DFT results

formula & space group & system & functional & remark & result & lab value \\
\hline
Ga3Al2P4Sb & R3m & - & r²SCAN & - & lattice constant a 3.955 Å; lattice constant c 48.52 Å; density 3.857 g/cm³; mean distance to the nearest neighbour 2.385 Å; shortest distance from Ga to its first shell of neighbours 2.350 Å; longest distance from Ga to its first shell of neighbours 2.639 Å & - \\
tetragonal Ga4InHgSe8 & P-42m & - & r²SCAN & - & lattice constant a 5.628 Å; lattice constant c 11.80 Å; density 5.448 g/cm³; mean distance to the nearest neighbour 2.489 Å & - \\
orthorhombic Al4Ni2MoTi & Pmm2 & - & r²SCAN & - & lattice constant a 2.809 Å; lattice constant b 4.342 Å; lattice constant c 9.050 Å; density 5.552 g/cm³; mean distance to the nearest neighbour 2.535 Å & - \\
orthorhombic LuSe5 & Cmcm & +3% biaxial strain in the (010) plane & r2SCAN+D3(BJ) & - & lattice constant a 3.975 Å; lattice constant b 14.48 Å; lattice constant c 11.52 Å; density 5.711 g/cm³; mean distance to the nearest neighbour 2.629 Å; shortest distance from Se to its first shell of neighbours 2.398 Å & - \\
tetragonal Au4MgP2 & P42/mnm & - & GGA-PBEsol & - & lattice constant a 7.871 Å; lattice constant c 4.054 Å; density 11.56 g/cm³; mean distance to the nearest neighbour 2.411 Å & - \\
orthorhombic Nb2SbO7F & Cmmm & +3% biaxial strain in the (001) plane & HSE & - & lattice constant a 6.615 Å; lattice constant b 11.02 Å; lattice constant c 3.783 Å; density 5.282 g/cm³; mean distance to the nearest neighbour 1.981 Å; shortest distance from F to its first shell of neighbours 2.184 Å & - \\
rhombohedral Cu3Mg2SbO6 & R-3c & - & r²SCAN & - & lattice constant a 5.341 Å; lattice constant c 34.46 Å; density 5.349 g/cm³; mean distance to the nearest neighbour 1.898 Å; shortest distance from Cu to its first shell of neighbours 1.846 Å; longest distance from Cu to its first shell of neighbours 1.846 Å & a = 5.344, c = 34.327 Å \\
monoclinic NbTaTi10 & C2/m & +3.6% biaxial strain in the (001) plane & r²SCAN & - & lattice constant a 8.462 Å; lattice constant b 8.483 Å; lattice constant c 6.273 Å; density 5.896 g/cm³; mean distance to the nearest neighbour 2.873 Å; shortest distance from Ta to its first shell of neighbours 2.889 Å & - \\
rhombohedral WTiCSi & R3m & +1.2% biaxial strain in the (0001) plane & r²SCAN & - & lattice constant a 3.111 Å; lattice constant c 18.91 Å; density 8.543 g/cm³; mean distance to the nearest neighbour 2.249 Å; shortest distance from Ti to its first shell of neighbours 2.111 Å; longest distance from Ti to its first shell of neighbours 2.111 Å & - \\
CrV2MoO6 & R3 & - & GGA-PBEsol & - & lattice constant a 4.735 Å; lattice constant c 14.81 Å; density 5.992 g/cm³; mean distance to the nearest neighbour 1.947 Å; shortest distance from Cr to its first shell of neighbours 1.928 Å; longest distance from Cr to its first shell of neighbours 1.995 Å & - \\
monoclinic NiCo2Ti3Si3 & Cm & - & r²SCAN & - & lattice constant a 13.15 Å; lattice constant b 3.811 Å; lattice constant c 5.698 Å; density 5.198 g/cm³; mean distance to the nearest neighbour 2.360 Å; β of the conventional cell 115.2 ° & - \\
monoclinic Mo3WTa & Cm & -2.4% biaxial strain in the (001) plane & r²SCAN & - & lattice constant a 12.80 Å; lattice constant b 4.386 Å; lattice constant c 2.844 Å; density 13.71 g/cm³; mean distance to the nearest neighbour 2.672 Å; shortest distance from Ta to its first shell of neighbours 2.707 Å & - \\
Hf2GeAs3 & P-4m2 & - & r²SCAN & - & lattice constant a 3.695 Å; lattice constant c 8.187 Å; density 9.724 g/cm³; mean distance to the nearest neighbour 2.720 Å & - \\
monoclinic C20H8Cl4N2 & P21/c & at 4 GPa & r2SCAN+D3(BJ) & - & lattice constant a 3.534 Å; lattice constant b 11.64 Å; lattice constant c 16.34 Å; density 2.083 g/cm³; mean distance to the nearest neighbour 1.269 Å; shortest distance from Cl to its first shell of neighbours 1.706 Å & - \\
HgAl2Po4 & I-4 & +2% biaxial strain in the (001) plane & HSE & - & lattice constant a 6.512 Å; lattice constant c 11.95 Å; density 7.146 g/cm³; mean distance to the nearest neighbour 2.770 Å; shortest distance from Hg to its first shell of neighbours 2.955 Å; longest distance from Hg to its first shell of neighbours 2.955 Å & - \\
AgCuPS4 & I-4 & - & r²SCAN & - & lattice constant a 5.921 Å; lattice constant c 8.607 Å; density 3.639 g/cm³; mean distance to the nearest neighbour 2.145 Å; shortest distance from P to its first shell of neighbours 2.045 Å; longest distance from P to its first shell of neighbours 2.045 Å & - \\
tetragonal ZnPtHfMg & P42/mmc & +2.4% biaxial strain in the (001) plane & r²SCAN & - & lattice constant a 4.663 Å; lattice constant c 6.322 Å; density 11.19 g/cm³; mean distance to the nearest neighbour 2.817 Å; shortest distance from Zn to its first shell of neighbours 2.817 Å; longest distance from Zn to its first shell of neighbours 2.817 Å & - \\
trigonal AlGa3Se3S & P3m1 & +0.75% biaxial strain in the (0001) plane & HSE06+D3 & - & lattice constant a 3.737 Å; density 4.260 g/cm³; mean distance to the nearest neighbour 2.429 Å; shortest distance from Ga to its first shell of neighbours 2.374 Å; longest distance from Ga to its first shell of neighbours 2.503 Å; strain normal to the (0001) plane -0.081 % & - \\
double perovskite YBa2SbO6 & - & - & HSE & - & lattice constant a 8.414 Å; density 6.481 g/cm³; mean distance to the nearest neighbour 2.209 Å & a = 8.403 Å \\
tetragonal CoLaGe3 & I4mm & -2% biaxial strain in the (001) plane & r²SCAN & - & lattice constant a 4.252 Å; lattice constant c 9.980 Å; density 7.653 g/cm³; mean distance to the nearest neighbour 2.465 Å; shortest distance from Co to its first shell of neighbours 2.295 Å; longest distance from Co to its first shell of neighbours 2.329 Å & unstrained CoLaGe3 (I4mm): a = 4.35, c = 9.868 Å (diffraction) \\
cubic InYb3C & Pm-3m & -1.5% uniaxial strain along [111] & r²SCAN & doubtful: two programs disagree under PBEsol & lattice constant a 4.967 Å; mean distance to the nearest neighbour 2.685 Å; shortest distance from Yb to its first shell of neighbours 2.484 Å; longest distance from Yb to its first shell of neighbours 2.484 Å & - \\
rhombohedral Te2Se & R3m & at 0.5 GPa & HSE06+D3 & - & lattice constant a 4.021 Å; lattice constant c 19.27 Å; density 6.171 g/cm³; mean distance to the nearest neighbour 2.864 Å; shortest distance from Se to its first shell of neighbours 2.810 Å; longest distance from Se to its first shell of neighbours 2.810 Å & - \\
BaSrZrMnO6 & F-43m & spins parallel & GGA-PBEsol & - & lattice constant a 7.949 Å; density 6.178 g/cm³; mean distance to the nearest neighbour 2.100 Å & - \\
CaSeO3 & P21/c & -1.5% biaxial strain in the (010) plane & r²SCAN & - & lattice constant a 6.305 Å; lattice constant b 6.857 Å; lattice constant c 8.068 Å; density 3.990 g/cm³; mean distance to the nearest neighbour 1.841 Å; shortest distance from O to its first shell of neighbours 1.697 Å & - \\
tetragonal OsRbCsO4 & I-4 & - & r²SCAN & - & lattice constant a 6.713 Å; lattice constant c 8.349 Å; density 4.172 g/cm³; mean distance to the nearest neighbour 2.109 Å & - \\
fluorite-type iron disilicide & - & +0.5% biaxial strain in the (111) plane & r²SCAN & - & lattice constant a 5.351 Å; density 4.856 g/cm³; mean distance to the nearest neighbour 2.314 Å; shortest distance from Fe to its first shell of neighbours 2.314 Å; longest distance from Fe to its first shell of neighbours 2.318 Å; strain normal to the (111) plane -0.595 % & unstrained FeSi2 (Cmce): density 4.74 g/cm³; unstrained FeSi2 (γ, cubic CaF2 type, Fm-3m): a = 5.43 Å (metastable phase) \\
monoclinic LaCaSrBaTe4 & P2/m & - & r²SCAN & - & lattice constant a 8.113 Å; lattice constant b 4.669 Å; lattice constant c 8.184 Å; density 5.188 g/cm³; mean distance to the nearest neighbour 3.260 Å; β of the conventional cell 109.3 ° & - \\
orthorhombic Cu6Ni5Mn & Immm & at 6 GPa & r²SCAN & - & lattice constant a 3.504 Å; lattice constant b 7.068 Å; lattice constant c 10.52 Å; density 9.297 g/cm³; mean distance to the nearest neighbour 2.456 Å; shortest distance from Ni to its first shell of neighbours 2.447 Å & - \\
tetragonal Co2LaB2 & I4/mmm & -1.5% uniaxial strain along [001] & r²SCAN & - & lattice constant a 3.594 Å; lattice constant c 10.10 Å; density 7.086 g/cm³; mean distance to the nearest neighbour 2.194 Å; shortest distance from B to its first shell of neighbours 1.978 Å; longest distance from B to its first shell of neighbours 1.978 Å & unstrained Co2LaB2 (I4/mmm): a = 3.611, c = 10.205 Å (300 K, synchrotron powder XRD) \\
In3GaN4 & R-3m & at 2.5 GPa & HSE & - & lattice constant a 3.196 Å; lattice constant c 31.41 Å; density 8.430 g/cm³; mean distance to the nearest neighbour 2.246 Å; shortest distance from N to its first shell of neighbours 2.177 Å; longest distance from N to its first shell of neighbours 2.302 Å & - \\
rhombohedral Mn3MoHf2 & R-3m & - & r²SCAN & doubtful & lattice constant a 5.189 Å; lattice constant c 12.01 Å; density 10.99 g/cm³; mean distance to the nearest neighbour 2.638 Å & - \\
orthorhombic GaIn3As2Sb2 & Amm2 & -1% biaxial strain in the (010) plane & r²SCAN & - & lattice constant a 4.350 Å; lattice constant b 8.893 Å; lattice constant c 12.35 Å; density 5.611 g/cm³; mean distance to the nearest neighbour 2.621 Å; shortest distance from In to its first shell of neighbours 2.628 Å & - \\